Relaxed structures from a DFT study of Mn on Ta's site in Ta3N5 (Cmcm)

They can include metastable forms and reference structures, such as a clean host or a free molecule. Learned potentials proposed many of the starting structures, and made any amorphous part.

A periodic cell (MnN100Ta59, atomic moments summing to 2 μB), relaxed in r2SCAN with forces of up to 0.13 eV/Å left:
160
Lattice="5.8084 -5.1308 10.2984 5.8084 -5.1308 -10.2984 13.553 5.1308 0" pbc="T T T"
Ta 15.488 -1.363 -9.679
N 13.554 -1.963 -9.53
N 5.806 -4.644 -9.038
Ta 9.67 -3.109 -7.718
Ta 13.545 -3.108 -7.72
N 11.609 -2.422 -7.715
N 15.485 -2.429 -7.718
N 9.665 -4.65 -6.373
N 13.547 -4.644 -6.37
N 15.503 0.483 -6.372
N 5.808 -4.589 -6.301
N 9.661 -1.983 -5.888
N 13.542 -1.967 -5.9
N 17.422 -1.951 -5.905
N 21.3 -1.953 -5.905
Ta 9.685 -6.498 -5.765
Ta 11.598 -1.372 -5.761
Ta 15.48 -1.367 -5.765
Ta 19.36 -1.364 -5.778
Ta 7.718 -1.383 -5.749
Mn 5.806 -3.825 -4.597
Ta 9.634 -3.764 -4.523
Ta 13.542 -3.76 -4.525
Ta 17.429 -3.743 -4.522
Ta 15.537 1.368 -4.52
N 3.972 -3.189 -4.394
N 7.65 -3.187 -4.393
N 11.599 -3.173 -4.388
N 15.492 -3.163 -4.382
N 19.363 -3.084 -4.389
N 13.573 1.956 -4.384
N 19.361 -0.365 -3.951
N 9.68 -5.614 -3.921
N 13.554 -5.612 -3.917
N 7.748 -0.49 -3.913
N 11.61 -0.485 -3.919
N 15.496 -0.482 -3.921
N 11.622 -7.833 -2.564
Ta 9.689 -7.145 -2.565
Ta 13.562 -7.147 -2.567
N 9.66 -2.716 -2.593
N 13.546 -2.694 -2.576
N 17.434 -2.665 -2.573
N 21.294 -2.664 -2.573
Ta 3.924 -2.033 -2.582
Ta 7.709 -2.034 -2.584
Ta 11.605 -2.024 -2.581
Ta 15.49 -2.014 -2.57
Ta 19.367 -1.962 -2.552
N 11.63 2.438 -2.574
N 15.517 2.415 -2.591
Ta 13.577 3.106 -2.574
N 5.813 -2.683 -2.511
N 9.685 -5.609 -1.221
N 13.556 -5.607 -1.222
N 17.43 -5.603 -1.221
N 21.298 -5.606 -1.221
N 3.894 -0.483 -1.219
N 7.737 -0.482 -1.218
N 11.61 -0.479 -1.223
N 15.488 -0.48 -1.218
N 19.366 -0.458 -1.216
N 9.679 -8.293 -0.757
N 13.558 -8.29 -0.754
N 11.612 -3.151 -0.762
N 15.49 -3.158 -0.76
N 19.361 -3.136 -0.779
N 9.686 1.976 -0.76
N 13.562 1.98 -0.759
N 3.871 -3.155 -0.744
N 7.752 -3.154 -0.743
Ta 11.622 -8.888 -0.603
Ta 9.677 -3.756 -0.613
Ta 13.55 -3.755 -0.615
Ta 17.427 -3.752 -0.612
Ta 21.297 -3.754 -0.614
Ta 5.812 -3.735 -0.62
Ta 7.748 1.366 -0.618
Ta 11.622 1.373 -0.619
Ta 15.498 1.374 -0.613
Ta 9.677 -6.494 0.624
Ta 13.558 -6.495 0.623
Ta 17.427 -6.492 0.621
Ta 3.874 -1.362 0.621
Ta 7.75 -1.365 0.623
Ta 11.618 -1.362 0.621
Ta 15.487 -1.363 0.626
Ta 19.361 -1.349 0.635
Ta 13.555 3.772 0.626
N 11.617 -7.095 0.761
N 15.493 -7.094 0.764
N 5.811 -1.964 0.773
N 9.685 -1.966 0.772
N 13.553 -1.967 0.766
N 17.427 -1.962 0.769
N 21.293 -1.964 0.764
N 11.618 3.167 0.764
N 15.49 3.166 0.769
N 5.809 -4.641 1.244
N 9.68 -4.644 1.23
N 13.551 -4.643 1.228
N 17.433 -4.637 1.228
N 21.288 -4.638 1.226
N 3.871 0.49 1.231
N 7.747 0.489 1.23
N 11.624 0.492 1.229
N 15.487 0.489 1.233
Ta 11.612 -8.216 2.584
N 9.674 -7.545 2.571
N 13.556 -7.544 2.571
Ta 5.811 -3.114 2.583
Ta 9.682 -3.113 2.588
Ta 13.549 -3.114 2.586
Ta 17.422 -3.106 2.585
Ta 21.299 -3.108 2.584
N 3.873 -2.434 2.582
N 7.748 -2.43 2.586
N 11.62 -2.421 2.586
N 15.489 -2.424 2.585
N 19.365 -2.42 2.585
Ta 11.609 2.027 2.578
Ta 15.491 2.027 2.578
N 13.551 2.727 2.587
N 5.824 -4.651 3.939
N 9.696 -4.649 3.935
N 13.543 -4.648 3.933
N 17.414 -4.646 3.929
N 11.626 0.499 3.933
N 15.48 0.497 3.934
N 11.617 -7.103 4.377
N 5.812 -1.971 4.401
N 9.686 -1.964 4.4
N 13.557 -1.966 4.398
N 17.433 -1.965 4.402
N 21.317 -1.982 4.412
Ta 7.747 -1.364 4.538
Ta 11.622 -1.357 4.54
Ta 15.492 -1.359 4.541
Ta 19.377 -1.373 4.544
Ta 9.708 -6.514 4.55
Ta 5.816 -3.763 5.777
Ta 9.69 -3.766 5.772
Ta 13.56 -3.768 5.77
Ta 17.437 -3.76 5.773
Ta 15.489 1.386 5.775
N 3.872 -3.166 5.919
N 7.752 -3.161 5.918
N 11.624 -3.152 5.917
N 15.495 -3.152 5.915
N 9.691 -5.62 6.385
N 11.642 -0.466 6.383
N 15.476 -0.468 6.384
N 19.375 -0.487 6.388
N 9.688 -2.694 7.729
N 13.561 -2.696 7.727
Ta 11.629 -2.01 7.73
Ta 15.498 -2.013 7.728
N 19.378 -0.476 9.086
N 11.623 -3.151 9.541
Ta 9.688 -3.764 9.681

A periodic cell (MnN100Ta59, charge -2, atomic moments summing to 3.8 μB), relaxed in r2SCAN with forces of up to 0.15 eV/Å left:
160
Lattice="5.8084 -5.1308 10.2984 5.8084 -5.1308 -10.2984 13.553 5.1308 0" pbc="T T T"
Ta 15.48 -1.359 -9.687
N 13.548 -1.965 -9.541
N 5.799 -4.649 -9.1
Ta 9.672 -3.109 -7.728
Ta 13.549 -3.108 -7.73
N 11.614 -2.424 -7.728
N 15.483 -2.423 -7.73
N 5.804 -4.676 -6.47
N 9.671 -4.643 -6.38
N 13.548 -4.649 -6.379
N 15.496 0.489 -6.382
N 5.806 -2.047 -5.884
N 9.68 -1.968 -5.915
N 13.555 -1.969 -5.913
N 17.422 -1.97 -5.918
N 21.292 -1.969 -5.919
Ta 9.671 -6.49 -5.772
Ta 11.617 -1.374 -5.766
Ta 15.493 -1.357 -5.77
Ta 7.734 -1.419 -5.724
Ta 19.357 -1.323 -5.746
Mn 5.809 -3.775 -4.687
Ta 13.55 -3.761 -4.535
Ta 17.43 -3.755 -4.535
Ta 9.657 -3.749 -4.523
Ta 15.513 1.383 -4.525
N 11.62 -3.15 -4.393
N 15.488 -3.162 -4.392
N 19.359 -3.172 -4.392
N 3.847 -3.134 -4.366
N 7.77 -3.133 -4.366
N 13.547 1.978 -4.394
N 19.361 -0.45 -3.969
N 9.668 -5.613 -3.93
N 13.55 -5.616 -3.929
N 7.746 -0.485 -3.901
N 11.617 -0.481 -3.924
N 15.498 -0.481 -3.929
N 11.616 -7.827 -2.584
Ta 13.558 -7.153 -2.579
Ta 9.678 -7.139 -2.585
N 9.7 -2.719 -2.56
N 13.557 -2.71 -2.576
N 17.43 -2.676 -2.585
N 21.289 -2.674 -2.588
Ta 3.9 -2.052 -2.592
Ta 7.725 -2.052 -2.593
Ta 11.619 -2.027 -2.577
Ta 15.495 -2.011 -2.584
Ta 19.362 -1.928 -2.632
N 11.609 2.421 -2.577
N 15.471 2.412 -2.561
Ta 13.556 3.103 -2.579
N 5.81 -2.605 -2.451
N 9.687 -5.611 -1.229
N 13.559 -5.615 -1.232
N 17.433 -5.608 -1.233
N 21.288 -5.607 -1.235
N 3.855 -0.485 -1.22
N 7.768 -0.486 -1.217
N 11.614 -0.488 -1.226
N 15.477 -0.483 -1.227
N 19.361 -0.457 -1.225
N 9.672 -8.293 -0.774
N 13.55 -8.295 -0.768
N 11.63 -3.16 -0.752
N 15.497 -3.159 -0.765
N 19.359 -3.136 -0.779
N 9.674 1.975 -0.763
N 13.538 1.968 -0.756
N 3.856 -3.164 -0.745
N 7.762 -3.164 -0.744
Ta 11.609 -8.897 -0.631
Ta 9.689 -3.76 -0.62
Ta 13.563 -3.764 -0.621
Ta 5.809 -3.725 -0.645
Ta 17.441 -3.749 -0.634
Ta 21.279 -3.747 -0.636
Ta 7.743 1.358 -0.624
Ta 11.607 1.363 -0.618
Ta 15.48 1.372 -0.62
Ta 9.684 -6.507 0.616
Ta 13.546 -6.51 0.616
Ta 17.422 -6.495 0.61
Ta 3.866 -1.367 0.611
Ta 7.755 -1.371 0.613
Ta 11.62 -1.372 0.62
Ta 15.485 -1.367 0.617
Ta 19.36 -1.347 0.608
Ta 13.544 3.76 0.613
N 11.614 -7.101 0.74
N 15.488 -7.097 0.755
N 5.81 -1.955 0.761
N 9.689 -1.974 0.772
N 13.555 -1.976 0.767
N 17.425 -1.962 0.758
N 21.292 -1.963 0.752
N 11.604 3.164 0.756
N 15.481 3.163 0.76
N 9.687 -4.659 1.226
N 13.557 -4.658 1.222
N 5.805 -4.639 1.233
N 17.431 -4.641 1.216
N 21.284 -4.638 1.214
N 3.866 0.487 1.226
N 7.745 0.485 1.227
N 11.608 0.482 1.224
N 15.478 0.48 1.226
Ta 11.609 -8.261 2.588
N 9.678 -7.554 2.572
N 13.549 -7.553 2.573
Ta 5.8 -3.114 2.564
Ta 9.679 -3.135 2.582
Ta 13.547 -3.136 2.582
Ta 17.423 -3.113 2.568
Ta 21.293 -3.107 2.568
N 3.867 -2.431 2.571
N 7.747 -2.444 2.577
N 11.618 -2.446 2.577
N 15.485 -2.443 2.574
N 19.358 -2.426 2.572
Ta 11.614 2.023 2.575
Ta 15.473 2.023 2.574
N 13.544 2.681 2.551
N 9.704 -4.671 3.933
N 13.524 -4.671 3.932
N 5.803 -4.648 3.925
N 17.427 -4.65 3.92
N 11.611 0.48 3.921
N 15.485 0.482 3.921
N 5.803 -1.966 4.386
N 9.679 -1.971 4.384
N 13.551 -1.971 4.384
N 17.421 -1.968 4.382
N 21.294 -1.968 4.383
Ta 7.739 -1.372 4.526
Ta 11.614 -1.371 4.529
Ta 15.485 -1.369 4.528
Ta 19.358 -1.371 4.532
Ta 9.686 -6.548 4.576
Ta 5.807 -3.762 5.762
Ta 9.684 -3.784 5.756
Ta 13.55 -3.784 5.756
Ta 17.427 -3.761 5.763
Ta 15.48 1.377 5.764
N 3.87 -3.164 5.906
N 7.749 -3.167 5.904
N 11.617 -3.167 5.91
N 15.484 -3.166 5.905
N 9.682 -5.616 6.397
N 11.616 -0.483 6.369
N 15.489 -0.482 6.368
N 19.364 -0.481 6.373
N 9.682 -2.697 7.721
N 13.552 -2.7 7.721
Ta 11.62 -2.02 7.72
Ta 15.487 -2.019 7.718
N 19.357 -0.488 9.059
N 11.615 -3.161 9.534
Ta 9.676 -3.773 9.673

A periodic cell (MnN100Ta59, charge -1, atomic moments summing to 2.9 μB), relaxed in r2SCAN with forces of up to 0.12 eV/Å left:
160
Lattice="5.8084 -5.1308 10.2984 5.8084 -5.1308 -10.2984 13.553 5.1308 0" pbc="T T T"
Ta 15.485 -1.362 -9.68
N 13.552 -1.968 -9.534
N 5.805 -4.646 -9.04
Ta 9.675 -3.109 -7.724
Ta 13.551 -3.111 -7.724
N 11.613 -2.43 -7.722
N 15.489 -2.428 -7.721
N 13.551 -4.65 -6.374
N 9.676 -4.648 -6.378
N 15.494 0.482 -6.377
N 5.806 -4.581 -6.317
N 9.68 -1.977 -5.903
N 13.553 -1.973 -5.909
N 17.431 -1.954 -5.907
N 21.291 -1.954 -5.907
Ta 9.675 -6.495 -5.768
N 5.807 -2.008 -5.85
Ta 11.616 -1.375 -5.761
Ta 15.494 -1.366 -5.767
Ta 7.74 -1.399 -5.742
Ta 19.361 -1.297 -5.699
Mn 5.808 -3.689 -4.571
Ta 9.655 -3.768 -4.527
Ta 13.55 -3.763 -4.529
Ta 17.433 -3.748 -4.525
Ta 15.517 1.365 -4.527
N 3.895 -3.187 -4.394
N 7.726 -3.185 -4.397
N 11.616 -3.16 -4.388
N 15.492 -3.163 -4.386
N 19.362 -3.131 -4.385
N 13.555 1.971 -4.382
N 9.683 -5.618 -3.923
N 13.551 -5.616 -3.921
N 7.76 -0.493 -3.909
N 11.618 -0.484 -3.919
N 15.488 -0.486 -3.924
N 19.364 -0.413 -3.924
N 11.619 -7.838 -2.566
Ta 13.557 -7.153 -2.57
Ta 9.682 -7.146 -2.57
N 5.812 -2.717 -2.581
N 9.682 -2.716 -2.579
N 13.555 -2.706 -2.572
N 17.433 -2.675 -2.574
N 21.294 -2.675 -2.574
Ta 3.901 -2.056 -2.603
Ta 7.728 -2.055 -2.604
Ta 11.618 -2.028 -2.578
Ta 15.497 -2.015 -2.573
Ta 19.366 -1.93 -2.61
N 11.618 2.433 -2.57
N 15.493 2.418 -2.577
Ta 13.563 3.108 -2.57
N 9.685 -5.611 -1.222
N 13.558 -5.614 -1.224
N 17.432 -5.608 -1.225
N 21.291 -5.608 -1.224
N 3.89 -0.492 -1.226
N 7.736 -0.492 -1.226
N 11.615 -0.484 -1.223
N 15.488 -0.48 -1.221
N 19.363 -0.467 -1.207
N 9.677 -8.292 -0.757
N 13.554 -8.296 -0.755
N 3.874 -3.16 -0.76
N 7.747 -3.16 -0.76
N 11.619 -3.159 -0.758
N 15.494 -3.159 -0.759
N 19.361 -3.138 -0.768
N 9.68 1.971 -0.759
N 13.553 1.973 -0.754
Ta 11.615 -8.891 -0.602
Ta 5.81 -3.75 -0.623
Ta 9.681 -3.758 -0.617
Ta 13.558 -3.761 -0.617
Ta 17.439 -3.75 -0.623
Ta 21.284 -3.75 -0.624
Ta 7.744 1.356 -0.624
Ta 11.616 1.367 -0.614
Ta 15.491 1.373 -0.614
Ta 9.684 -6.501 0.622
Ta 13.551 -6.502 0.622
Ta 17.425 -6.495 0.617
Ta 3.873 -1.369 0.613
Ta 7.748 -1.371 0.612
Ta 11.618 -1.364 0.622
Ta 15.486 -1.363 0.624
Ta 19.36 -1.357 0.626
Ta 13.551 3.763 0.638
N 11.616 -7.098 0.759
N 15.49 -7.098 0.763
N 5.811 -1.967 0.767
N 9.684 -1.971 0.767
N 13.553 -1.972 0.767
N 17.425 -1.964 0.768
N 21.296 -1.965 0.766
N 11.612 3.165 0.763
N 15.491 3.162 0.763
N 5.807 -4.642 1.237
N 9.679 -4.649 1.227
N 13.553 -4.65 1.228
N 17.431 -4.642 1.225
N 21.288 -4.64 1.225
N 3.867 0.484 1.226
N 7.749 0.482 1.226
N 11.62 0.487 1.231
N 15.484 0.487 1.231
Ta 11.612 -8.241 2.609
N 9.682 -7.544 2.585
N 13.548 -7.544 2.584
Ta 5.803 -3.113 2.58
Ta 9.678 -3.121 2.583
Ta 13.547 -3.123 2.583
Ta 17.42 -3.114 2.578
Ta 21.295 -3.108 2.578
N 3.869 -2.431 2.582
N 7.746 -2.438 2.582
N 11.616 -2.433 2.58
N 15.485 -2.435 2.58
N 19.361 -2.43 2.583
Ta 11.625 2.031 2.584
Ta 15.474 2.031 2.585
N 13.551 2.713 2.574
N 5.807 -4.651 3.933
N 9.699 -4.661 3.933
N 13.533 -4.661 3.933
N 17.424 -4.65 3.928
N 11.622 0.49 3.93
N 15.48 0.491 3.93
N 5.807 -1.972 4.396
N 9.682 -1.971 4.395
N 13.552 -1.971 4.394
N 17.422 -1.967 4.393
N 21.297 -1.976 4.399
Ta 7.742 -1.371 4.534
Ta 11.617 -1.363 4.537
Ta 15.485 -1.362 4.537
Ta 19.361 -1.373 4.544
Ta 9.683 -6.527 4.557
Ta 5.81 -3.762 5.773
Ta 9.686 -3.777 5.767
Ta 13.555 -3.776 5.766
Ta 17.432 -3.761 5.771
Ta 15.484 1.383 5.774
N 3.871 -3.164 5.915
N 7.75 -3.166 5.914
N 11.62 -3.165 5.916
N 15.489 -3.161 5.914
N 9.674 -5.624 6.391
N 11.627 -0.476 6.377
N 15.481 -0.475 6.378
N 19.367 -0.483 6.386
N 9.684 -2.699 7.726
N 13.555 -2.7 7.726
Ta 11.623 -2.016 7.727
Ta 15.492 -2.016 7.727
N 19.364 -0.48 9.089
N 11.618 -3.16 9.539
Ta 9.684 -3.774 9.675

A periodic cell (MnN100Ta59, charge +1, atomic moments summing to 1.2 μB), relaxed in r2SCAN:
160
Lattice="5.8084 -5.1308 10.2984 5.8084 -5.1308 -10.2984 13.553 5.1308 0" pbc="T T T"
Ta 15.491 -1.366 -9.686
N 13.557 -1.956 -9.537
N 5.818 -4.644 -9.033
Ta 9.673 -3.104 -7.723
Ta 13.535 -3.104 -7.725
N 11.61 -2.409 -7.724
N 15.484 -2.432 -7.724
N 9.687 -4.642 -6.382
N 13.543 -4.635 -6.375
N 15.479 0.49 -6.379
N 5.81 -4.558 -6.235
N 9.666 -1.979 -5.896
N 13.541 -1.961 -5.908
N 17.414 -1.917 -5.915
N 21.309 -1.919 -5.913
Ta 19.36 -1.351 -5.93
Ta 9.691 -6.479 -5.762
Ta 7.714 -1.365 -5.769
Ta 11.596 -1.362 -5.763
Ta 15.471 -1.353 -5.763
Ta 9.635 -3.755 -4.534
Ta 13.539 -3.746 -4.529
Ta 17.434 -3.708 -4.526
Ta 15.537 1.375 -4.532
Mn 5.81 -3.844 -4.389
N 3.962 -3.184 -4.418
N 7.656 -3.183 -4.415
N 11.601 -3.159 -4.389
N 15.498 -3.152 -4.385
N 19.363 -2.952 -4.4
N 13.569 1.973 -4.388
N 9.673 -5.603 -3.922
N 13.553 -5.599 -3.922
N 7.745 -0.475 -3.927
N 11.608 -0.47 -3.923
N 15.498 -0.472 -3.922
N 19.361 -0.237 -3.797
N 11.62 -7.824 -2.567
Ta 9.694 -7.137 -2.561
Ta 13.562 -7.134 -2.571
N 5.811 -2.773 -2.637
N 9.654 -2.693 -2.603
N 13.544 -2.681 -2.581
N 17.422 -2.675 -2.561
N 21.301 -2.677 -2.559
Ta 3.899 -2.025 -2.613
Ta 7.727 -2.022 -2.611
Ta 11.606 -2.01 -2.588
Ta 15.48 -2.007 -2.568
N 15.518 2.435 -2.601
N 11.626 2.454 -2.578
Ta 13.568 3.118 -2.588
Ta 19.364 -2.041 -2.457
N 9.681 -5.604 -1.22
N 13.55 -5.6 -1.223
N 17.412 -5.596 -1.223
N 21.32 -5.599 -1.223
N 3.907 -0.478 -1.234
N 7.714 -0.476 -1.233
N 11.615 -0.468 -1.227
N 15.489 -0.471 -1.22
N 19.363 -0.472 -1.239
N 13.561 -8.279 -0.758
N 15.474 -3.152 -0.757
N 19.36 -3.163 -0.76
N 3.886 -3.145 -0.774
N 7.734 -3.143 -0.772
N 11.601 -3.145 -0.772
N 9.687 1.983 -0.768
N 13.569 1.986 -0.776
N 9.692 -8.283 -0.75
Ta 11.634 -8.87 -0.583
Ta 13.534 -3.754 -0.614
Ta 17.39 -3.76 -0.6
Ta 21.332 -3.759 -0.598
Ta 5.812 -3.734 -0.591
Ta 9.669 -3.749 -0.615
Ta 7.746 1.375 -0.629
Ta 11.624 1.382 -0.627
Ta 15.503 1.384 -0.621
Ta 9.687 -6.485 0.632
Ta 13.555 -6.488 0.627
Ta 17.423 -6.493 0.622
Ta 3.878 -1.351 0.6
Ta 7.748 -1.352 0.609
Ta 11.613 -1.351 0.617
Ta 15.481 -1.354 0.625
Ta 13.56 3.79 0.588
Ta 19.362 -1.374 0.66
N 11.62 -7.09 0.771
N 15.492 -7.092 0.757
N 5.81 -1.981 0.767
N 9.676 -1.955 0.758
N 13.548 -1.953 0.759
N 17.421 -1.96 0.761
N 21.299 -1.963 0.759
N 11.63 3.173 0.763
N 15.493 3.174 0.763
N 5.816 -4.65 1.224
N 9.678 -4.63 1.225
N 13.542 -4.631 1.227
N 17.416 -4.636 1.231
N 21.304 -4.643 1.229
N 3.877 0.492 1.22
N 7.74 0.496 1.221
N 11.619 0.503 1.227
N 15.5 0.503 1.228
Ta 11.619 -8.219 2.622
N 9.674 -7.554 2.567
N 13.563 -7.55 2.566
Ta 5.825 -3.106 2.598
Ta 9.682 -3.099 2.586
Ta 13.546 -3.099 2.583
Ta 17.411 -3.097 2.586
Ta 21.306 -3.103 2.584
N 3.883 -2.436 2.578
N 7.75 -2.416 2.579
N 11.617 -2.404 2.579
N 15.486 -2.406 2.58
N 19.361 -2.402 2.57
Ta 11.582 2.032 2.57
Ta 15.531 2.034 2.574
N 13.557 2.773 2.604
N 5.827 -4.643 3.929
N 9.673 -4.627 3.928
N 13.566 -4.627 3.928
N 17.413 -4.633 3.926
N 11.634 0.523 3.932
N 15.478 0.521 3.934
N 11.618 -7.002 4.314
N 5.814 -1.967 4.394
N 21.311 -1.979 4.402
N 9.688 -1.945 4.397
N 13.556 -1.946 4.391
N 17.429 -1.948 4.394
Ta 9.714 -6.496 4.529
Ta 7.752 -1.352 4.536
Ta 19.375 -1.367 4.544
Ta 11.625 -1.336 4.539
Ta 15.487 -1.338 4.541
Ta 5.815 -3.748 5.776
Ta 9.687 -3.749 5.764
Ta 13.561 -3.747 5.762
Ta 17.435 -3.747 5.768
Ta 15.483 1.421 5.773
N 3.864 -3.155 5.917
N 7.749 -3.151 5.915
N 11.623 -3.133 5.908
N 15.495 -3.13 5.909
N 9.695 -5.609 6.371
N 19.371 -0.472 6.38
N 11.667 -0.437 6.378
N 15.445 -0.438 6.38
N 9.687 -2.681 7.722
N 13.559 -2.68 7.723
Ta 11.627 -1.995 7.72
Ta 15.494 -1.998 7.72
N 19.375 -0.46 9.076
N 11.624 -3.14 9.532
Ta 9.693 -3.752 9.671

A periodic cell (MnN50Ta29, charge +2), relaxed in HSE06 with forces of up to 0.26 eV/Å left:
80
Lattice="0 -10.2616 0 0 0 10.2984 -9.6807 -5.1308 0" pbc="T T T"
Ta -7.699 -11.647 0.606
Ta -3.869 -11.632 0.597
Ta -5.809 -6.504 0.596
Ta -1.977 -6.512 0.603
Ta -0.002 -1.348 0.653
N -5.794 -12.253 0.759
N -7.759 -7.124 0.772
N -3.889 -7.124 0.753
N -0.004 -7.105 0.75
N -1.928 -1.987 0.776
N -7.693 -9.789 1.218
N -3.848 -9.791 1.205
N -5.833 -4.662 1.203
N -1.996 -4.657 1.217
N -9.68 -14.916 1.283
N -7.734 -12.706 2.548
Ta -0.012 -8.149 2.501
Ta -7.677 -8.273 2.565
Ta -3.868 -8.275 2.58
N -5.792 -7.589 2.578
N -1.956 -7.569 2.551
Ta -5.835 -3.148 2.579
Ta -2.025 -3.146 2.57
N -3.897 -2.463 2.579
N -0.003 -2.425 2.614
N -7.739 -9.757 3.949
N -3.883 -9.8 3.926
N -5.808 -4.672 3.926
N -1.936 -4.624 3.95
N -9.679 -14.843 4.121
N 0 -7.019 4.248
N -5.849 -12.277 4.41
N -7.727 -7.076 4.374
N -3.839 -7.144 4.409
N -1.96 -1.931 4.375
Ta -0.001 -1.5 4.361
Ta -7.789 -11.623 4.525
Ta -3.917 -11.64 4.535
Ta -5.762 -6.516 4.536
Ta -1.883 -6.501 4.532
Mn -9.642 -14.179 5.692
Ta -7.727 -8.858 5.772
Ta -3.811 -8.904 5.77
Ta -5.847 -3.778 5.767
Ta -1.948 -3.736 5.771
N -7.898 -13.472 5.883
N -5.795 -8.316 5.914
N -1.788 -8.322 5.882
N -9.679 -8.066 5.9
N -3.882 -3.197 5.913
N -3.86 -10.759 6.358
N -7.803 -10.737 6.356
N -5.819 -5.63 6.362
N -1.885 -5.602 6.362
N -9.647 -5.228 6.501
N -5.849 -12.975 7.67
Ta -7.784 -12.264 7.708
Ta -3.889 -12.293 7.715
N -7.736 -7.817 7.734
N -3.828 -7.846 7.677
Ta -5.77 -7.167 7.71
Ta -1.872 -7.143 7.7
N -1.94 -2.676 7.729
N -9.672 -12.928 7.821
Ta -9.672 -7.207 7.893
N -3.871 -10.76 9.071
N -7.727 -10.746 9.077
N -5.811 -5.63 9.071
N -1.947 -5.612 9.077
N -0.004 -0.49 9.094
N -7.742 -13.407 9.547
N -9.68 -8.317 9.521
N -5.788 -8.301 9.514
N -1.933 -8.281 9.54
N -3.891 -3.168 9.513
Ta -7.699 -8.91 9.688
Ta -3.856 -8.905 9.675
Ta -0.002 -8.849 9.674
Ta -5.828 -3.777 9.672
Ta -1.985 -3.781 9.686

A periodic cell (MnN50Ta29, charge +2), relaxed in HSE06 with forces of up to 0.38 eV/Å left:
80
Lattice="0 -10.2616 0 0 0 10.2984 -9.6807 -5.1308 0" pbc="T T T"
Ta -7.715 -11.648 0.597
Ta -3.868 -11.633 0.6
Ta -9.68 -6.501 0.628
Ta -5.808 -6.504 0.604
Ta -1.959 -6.517 0.6
N -5.806 -12.249 0.755
N -7.755 -7.12 0.768
N -3.874 -7.117 0.753
N 0 -7.139 0.762
N -1.93 -1.988 0.768
N -7.707 -9.794 1.213
N -3.845 -9.789 1.206
N -5.833 -4.659 1.205
N -1.975 -4.662 1.212
N -0.003 -9.796 1.262
Ta -7.673 -8.291 2.548
Ta -0.009 -8.21 2.528
N -7.758 -12.703 2.574
Ta -3.865 -8.268 2.573
N -5.79 -7.599 2.563
N -1.928 -7.565 2.569
Ta -2.023 -3.161 2.552
Ta -5.836 -3.14 2.576
N -3.896 -2.469 2.568
N -0.002 -2.455 2.579
N -3.887 -9.788 3.923
N -5.802 -4.658 3.925
N -1.916 -4.636 3.947
N -7.76 -9.767 3.95
N -0.002 -9.775 4.144
Ta -9.676 -6.7 4.347
N -5.831 -12.255 4.385
N -0.002 -7.155 4.401
N -7.72 -7.057 4.352
N -3.851 -7.126 4.383
N -1.961 -1.929 4.36
Ta -3.903 -11.634 4.533
Ta -5.771 -6.501 4.54
Ta -1.91 -6.518 4.55
Ta -7.766 -11.652 4.55
Ta -7.724 -8.884 5.764
Ta -3.844 -8.9 5.757
Mn -0.003 -8.771 5.824
Ta -5.84 -3.768 5.764
Ta -1.957 -3.747 5.766
N -7.776 -13.41 5.906
N -5.806 -8.295 5.912
N -1.899 -8.279 5.905
N -9.674 -8.105 5.879
N -3.87 -3.168 5.909
N -7.775 -10.725 6.376
N -3.867 -10.75 6.358
N -5.806 -5.62 6.36
N -1.909 -5.592 6.373
N -0.001 -0.149 6.507
N -9.675 -12.975 7.703
N -5.815 -12.96 7.704
Ta -7.739 -12.28 7.696
Ta -3.874 -12.279 7.715
N -7.744 -7.817 7.731
N -3.857 -7.828 7.707
Ta -5.784 -7.151 7.72
Ta -1.921 -7.148 7.695
N -1.929 -2.681 7.721
Ta -9.671 -7.196 7.85
N -3.865 -10.752 9.075
N -7.744 -10.747 9.081
N -9.675 -5.617 9.069
N -5.812 -5.622 9.075
N -1.932 -5.615 9.079
N -7.752 -13.409 9.525
N -9.679 -8.299 9.521
N -5.795 -8.299 9.522
N -1.922 -8.279 9.523
N -3.881 -3.167 9.519
Ta -7.71 -8.909 9.675
Ta -3.862 -8.896 9.673
Ta 0 -8.858 9.677
Ta -5.818 -3.768 9.672
Ta -1.973 -3.778 9.678
